First-principles data

- Ca3PCl3 [Pm-3m]: DFT (r2SCAN) volume 26.3 Å³ per atom [lab value: volume 26.22 Å³/atom (diffraction)]
- Lu2Zr2O7 pyrochlore: DFT-PBEsol hole mass (harmonic mean over directions) 1.216 m_e, shear modulus (Hill average) 91.66 GPa, Young's modulus (Hill average) 234.9 GPa, elastic constant C11 320.3 GPa, elastic constant C12 108.4 GPa
- Pd4Ag5Sn3 [P3m1]: MACE-MPA-0 (machine-learned potential) elastic constant C11 141.8 GPa, elastic constant C12 81.40 GPa, elastic constant C13 61.65 GPa, elastic constant C33 131.3 GPa, elastic constant C44 14.52 GPa
- Fe3PtNi [P4mm]: DFT-PBEsol net magnetic moment 1.79 μB per atom
- TiMo2C3 [P-6m2]: SevenNet-l3i5 (machine-learned potential) lowest optical phonon at the zone centre (negative if imaginary) 69.14 cm⁻¹
- NaLiB2O4 [I-4]: DFT-PBE volume 8.1 Å³ per atom
- Ge5SiN8 [F-43m]: DFT-PBEsol calculated smallest direct gap 1.814 eV
- In3GaSe2S2 [P3m1]: PBE+D3(BJ) calculated band gap 0.67 eV